Calculated properties

| compound | space group | method | remark | magnetization M [μB/atom] | measured |
|---|---|---|---|---|---|
| Na2OSb2Ti2 | I4/mmm, no. 139 | B3LYP | - | 0.3 | - |
| Heusler GaMn2V | - | revTPSS | - | 0.5 | saturation moment per atom 0.415 μB (L2_1) |
| FePS3 | C2/m, no. 12 | rVV10 | in its own antiferromagnetic order | 0.0 | - |
| Fe2P | P-62m | r2SCAN+rVV10 | - | 1.0 | net moment 0.98 μB/atom (by magnetisation measurements, on a single crystal) |